[r2SCAN meta-GGA] orthorhombic MgN2Ti (#62): cell parameter a = 6.074 angstrom, lattice parameter b = 4.258 angstrom, lattice constant c = 7.076 angstrom, ρ_calc = 3.637 g cm⁻³, mean NN distance = 1.972 angstrom
[r2SCAN meta-GGA] hexagonal Ag4AuIn3 (#187): cell parameter a = 3.073 angstrom, lattice constant c = 19.86 angstrom, ρ_calc = 9.948 g cm⁻³, mean NN distance = 2.927 angstrom
[r2SCAN meta-GGA] AgSnGaF6 (P312), -3% biaxial strain in the (11-20) plane: cell parameter a = 5.654 angstrom, lattice constant c = 4.692 angstrom, ρ_calc = 5.044 g cm⁻³, mean NN distance = 1.989 angstrom, shortest Ga nearest-neighbour distance = 1.863 angstrom, d_max from Ga to its first coordination shell = 1.952 angstrom
[r2SCAN meta-GGA] monoclinic InO4Ta (#12): cell parameter a = 13.25 angstrom, lattice parameter b = 3.889 angstrom, lattice constant c = 6.950 angstrom, ρ_calc = 6.993 g cm⁻³, mean NN distance = 1.945 angstrom, lattice parameter β (conventional cell) = 107.4 deg
[r2SCAN meta-GGA] monoclinic Cd2Rb2S4Sr (#12): cell parameter a = 16.24 angstrom, lattice parameter b = 4.267 angstrom, lattice constant c = 7.996 angstrom, ρ_calc = 3.895 g cm⁻³, mean NN distance = 2.777 angstrom, lattice parameter β (conventional cell) = 109.7 deg
[r2SCAN meta-GGA] tetragonal CuTaTi (#129), at a pressure of 6 GPa: cell parameter a = 3.170 angstrom, lattice constant c = 8.918 angstrom, ρ_calc = 10.84 g cm⁻³, mean NN distance = 2.651 angstrom, shortest Cu nearest-neighbour distance = 2.562 angstrom, d_max from Cu to its first coordination shell = 2.630 angstrom
[r2SCAN meta-GGA] trigonal Ba3Nb2O9Sr (#164), +2.4% (0001) biaxial strain: cell parameter a = 6.100 angstrom, lattice constant c = 7.424 angstrom, ρ_calc = 5.756 g cm⁻³, mean NN distance = 2.189 angstrom, shortest Nb nearest-neighbour distance = 1.901 angstrom, d_max from Nb to its first coordination shell = 1.901 angstrom
[HSE06 hybrid DFT] rhombohedral ordered Cd0.8Hg0.2Se (#160), at a pressure of 2 GPa: cell parameter a = 4.298 angstrom, lattice constant c = 52.59 angstrom, ρ_calc = 6.188 g cm⁻³, mean NN distance = 2.630 angstrom, shortest Cd nearest-neighbour distance = 2.627 angstrom, d_max from Cd to its first coordination shell = 2.632 angstrom
[HSE06 hybrid DFT] rhombohedral Cd3Mg2Se3Te2 (#160), -1.2% [0001] uniaxial strain: cell parameter a = 4.438 angstrom, lattice constant c = 53.38 angstrom, ρ_calc = 4.804 g cm⁻³, mean NN distance = 2.655 angstrom, shortest Te nearest-neighbour distance = 2.748 angstrom, d_max from Te to its first coordination shell = 2.820 angstrom
[r2SCAN meta-GGA] trigonal ordered Mg0.75Zn0.25O (#156), +0.75% (0001) biaxial strain: cell parameter a = 3.264 angstrom, lattice constant c = 10.35 angstrom, ρ_calc = 3.520 g cm⁻³, mean NN distance = 1.975 angstrom, shortest O nearest-neighbour distance = 1.970 angstrom, d_max from O to its first coordination shell = 1.990 angstrom
[r2SCAN meta-GGA] tetragonal CoTa2 (#140), -2% (110) biaxial strain: cell parameter a = 6.089 angstrom, lattice constant c = 4.866 angstrom, ρ_calc = 15.51 g cm⁻³, mean NN distance = 2.537 angstrom, shortest Co nearest-neighbour distance = 2.433 angstrom, d_max from Co to its first coordination shell = 2.620 angstrom [experiment: unstrained CoTa2 (I4/mcm): a = 6.116, c = 4.969 Å (diffraction)]
[r2SCAN meta-GGA] Ca2PdAu (Fm-3m): cell parameter a = 7.130 angstrom, ρ_calc = 7.029 g cm⁻³, mean NN distance = 3.087 angstrom
[r2SCAN meta-GGA] monoclinic Ag2S3SeTl2 (#5): cell parameter a = 13.25 angstrom, lattice parameter b = 5.947 angstrom, lattice constant c = 6.031 angstrom, ρ_calc = 6.257 g cm⁻³, mean NN distance = 2.557 angstrom, lattice parameter β (conventional cell) = 116.7 deg
[r2SCAN meta-GGA] tetragonal BaK2O4Pt (#119): cell parameter a = 6.289 angstrom, lattice constant c = 7.010 angstrom, ρ_calc = 5.686 g cm⁻³, mean NN distance = 2.229 angstrom
[r2SCAN meta-GGA] tetragonal AlBN2 (#115), at a pressure of 6 GPa: cell parameter a = 2.777 angstrom, lattice constant c = 8.151 angstrom, ρ_calc = 3.477 g cm⁻³, mean NN distance = 1.701 angstrom, shortest Al nearest-neighbour distance = 1.817 angstrom, d_max from Al to its first coordination shell = 1.824 angstrom
[r2SCAN meta-GGA] tetragonal AlGa2N4Sc (#115), -2% (110) biaxial strain: cell parameter a = 3.236 angstrom, lattice constant c = 8.942 angstrom, ρ_calc = 4.747 g cm⁻³, mean NN distance = 1.947 angstrom, shortest N nearest-neighbour distance = 1.896 angstrom, d_max from N to its first coordination shell = 2.060 angstrom
[r2SCAN meta-GGA] rhombohedral BeP2Rb4 (#166): cell parameter a = 5.827 angstrom, lattice constant c = 25.89 angstrom, ρ_calc = 2.701 g cm⁻³, mean NN distance = 2.826 angstrom
[HSE06 hybrid DFT] rhombohedral Cd3Se2Te3Zn2 (#160), -1.5% (0001) biaxial strain: cell parameter a = 4.336 angstrom, lattice constant c = 54.57 angstrom, ρ_calc = 5.656 g cm⁻³, mean NN distance = 2.629 angstrom, shortest Se nearest-neighbour distance = 2.465 angstrom, d_max from Se to its first coordination shell = 2.664 angstrom
[r2SCAN meta-GGA] wurtzite GaP (#186), -1.5% (11-20) biaxial strain: cell parameter a = 3.805 angstrom, lattice constant c = 6.240 angstrom, ρ_calc = 4.224 g cm⁻³, mean NN distance = 2.334 angstrom, shortest P nearest-neighbour distance = 2.334 angstrom, d_max from P to its first coordination shell = 2.348 angstrom [experiment: GaP (P63mc): a = 3.839, c = 6.34 Å (nanostructure, powder X-ray diffraction); unstrained GaP (F-43m): density 4.13 g/cm³ (theoretical density)]
[r2SCAN meta-GGA] cubic H6PdRb2 (#225): cell parameter a = 8.526 angstrom, ρ_calc = 3.037 g cm⁻³, mean NN distance = 1.946 angstrom
[r2SCAN meta-GGA] rhombohedral B2PSb (#160): cell parameter a = 3.469 angstrom, lattice constant c = 17.08 angstrom, ρ_calc = 4.880 g cm⁻³, mean NN distance = 2.033 angstrom
[HSE06 hybrid DFT] trigonal LiNbO3: cell parameter a = 5.132 angstrom, lattice constant c = 13.85 angstrom, ρ_calc = 4.664 g cm⁻³, mean NN distance = 1.906 angstrom, shortest Li nearest-neighbour distance = 2.061 angstrom, d_max from Li to its first coordination shell = 2.236 angstrom [experiment: a = 5.138, c = 13.848 Å (diffraction), density 4.7 g/cm³ (single crystal, trigonal 3m)]
[r2SCAN meta-GGA] 9R-BaO3Ru: cell parameter a = 5.752 angstrom, lattice constant c = 21.55 angstrom, ρ_calc = 6.934 g cm⁻³, mean NN distance = 2.166 angstrom, shortest Ru nearest-neighbour distance = 1.976 angstrom, d_max from Ru to its first coordination shell = 2.002 angstrom [experiment: a = 5.737, c = 21.593 Å (9-layer polytype, single crystal, 90 K, single-crystal X-ray diffraction)]
[r2SCAN meta-GGA] Ti6O (P-31m), -1% uniaxial strain along [11-20]: cell parameter a = 5.109 angstrom, lattice constant c = 4.733 angstrom, ρ_calc = 4.741 g cm⁻³, mean NN distance = 2.085 angstrom, shortest Ti nearest-neighbour distance = 2.077 angstrom, d_max from Ti to its first coordination shell = 2.091 angstrom [experiment: unstrained Ti6O (P-31m): a = 5.13, c = 4.74 Å (diffraction)]
[r2SCAN meta-GGA] cubic Ta3W5 (#229): cell parameter a = 6.426 angstrom, ρ_calc = 18.30 g cm⁻³, mean NN distance = 2.782 angstrom
[r2SCAN meta-GGA] monoclinic Au4CaSrY2Zn4 (#12): cell parameter a = 16.98 angstrom, lattice parameter b = 4.521 angstrom, lattice constant c = 7.805 angstrom, ρ_calc = 8.442 g cm⁻³, mean NN distance = 2.791 angstrom, lattice parameter β (conventional cell) = 117.2 deg
[HSE06 hybrid DFT] rhombohedral O6Pb3Sn (#148), at a pressure of 6 GPa: cell parameter a = 5.830 angstrom, lattice constant c = 13.93 angstrom, ρ_calc = 10.16 g cm⁻³, mean NN distance = 2.143 angstrom, shortest Pb nearest-neighbour distance = 2.135 angstrom, d_max from Pb to its first coordination shell = 2.686 angstrom
[rVV10] tetragonal F4In2Pb (#139): cell parameter a = 4.160 angstrom, lattice constant c = 16.00 angstrom, ρ_calc = 6.152 g cm⁻³, mean NN distance = 2.503 angstrom
[r2SCAN meta-GGA] monoclinic Mn2RuSc2Sn (#12): cell parameter a = 7.925 angstrom, lattice parameter b = 4.575 angstrom, lattice constant c = 5.757 angstrom, ρ_calc = 6.676 g cm⁻³, mean NN distance = 2.801 angstrom, mean bond length at the Ru site for 8-fold coordination = 2.827 angstrom
[HSE06 hybrid DFT] tetragonal As4BeCdGe2 (#82), -2% [001] uniaxial strain: cell parameter a = 5.696 angstrom, lattice constant c = 10.98 angstrom, ρ_calc = 5.281 g cm⁻³, mean NN distance = 2.368 angstrom, shortest Ge nearest-neighbour distance = 2.422 angstrom, d_max from Ge to its first coordination shell = 2.462 angstrom
[r2SCAN meta-GGA] YAlO3 (Pnma): cell parameter a = 5.326 angstrom, lattice parameter b = 7.378 angstrom, lattice constant c = 5.180 angstrom, ρ_calc = 5.348 g cm⁻³, mean NN distance = 1.972 angstrom, shortest Y nearest-neighbour distance = 2.253 angstrom [experiment: a = 3.68 Å (perovskite, pseudocubic one-formula cell, on the paper's own axes), density 5.37 g/cm³ (perovskite, single crystal)]
[HSE06 hybrid DFT] cubic IrPTi (#216), at a pressure of 2 GPa: cell parameter a = 5.729 angstrom, ρ_calc = 9.574 g cm⁻³, mean NN distance = 2.481 angstrom, mean P-site bond distance (CN = 4) = 2.481 angstrom